PET-MAD-S 1.6 (machine-learned potential) predicts that S4 W1 Zr1 [Pc, monoclinic] has an atomic volume of 19 A^3/atom.

optB88-vdW predicts that Hf3 N2 O3 [Cmcm, orthorhombic] has an atomic volume of 14 A^3/atom.

SevenNet-0 (machine-learned potential) gives rock-salt BaS [Fm-3m] an atomic volume of 34 A^3/atom. In the lab, BaS (Fm-3m) shows a volume of 32.58 Å³/atom (diffraction).

MACE-MPA-0 (machine-learned potential) gives HfVAlC [P-3m1] (P-3m1 order with 25% unlike pairs) an atomic volume of 14 A^3/atom.

SevenNet-l3i5 (machine-learned potential) predicts that Co1 La2 O4 [Cmce, orthorhombic] (started as Cmce) has an atomic volume of 14 A^3/atom. Experimentally, it has a volume of 13.50 Å³/atom (diffraction).

SevenNet-l3i5 (machine-learned potential) predicts that Rh6B2Sn5 [P-62m] (+1.6% uniaxial strain along [11-20]) has an atomic volume of 17 A^3/atom. When unstrained Rh6B2Sn5 (P-62m) is measured, the volume is 15.92 Å³/atom (diffraction).

PBEsol predicts that ordered PbTe0.75Se0.25 [Pm-3m, cubic] has an atomic volume of 32 A^3/atom.

optB88-vdW predicts that RbKAu2 [Fm-3m] (at 1 GPa) has an atomic volume of 29 A^3/atom.

PBEsol gives ordered Zr0.5Ti0.5Si2 [Amm2, orthorhombic] an atomic volume of 15 A^3/atom.

PBEsol predicts that Al1 Ga2 P3 [P3m1, trigonal] has an atomic volume of 20 A^3/atom.

PBEsol gives LiW2O4 [Fd-3m] (at 9 GPa) an atomic volume of 10 A^3/atom.

vdW-DF-cx predicts that Cu2 In1 [P-3m1, trigonal] has an atomic volume of 16 A^3/atom.

PET-OMat-S (machine-learned potential) predicts that NaCl-type SmO (at 12 GPa) has an atomic volume of 14 A^3/atom. In the lab, SmO (Fm-3m) at ambient pressure shows a volume of 15.52 Å³/atom (diffraction).

PBE gives Bi2 Nb1 Sb1 Se14 Y4 [C2/m, monoclinic] an atomic volume of 29 A^3/atom.

PBEsol gives Co10 Fe3 Pt1 [P3m1, trigonal] an atomic volume of 11 A^3/atom.

PBE predicts that Al3 Cu1 Ir1 [P3m1, trigonal] (-2.4% biaxial strain in the (10-10) plane) has an atomic volume of 15 A^3/atom.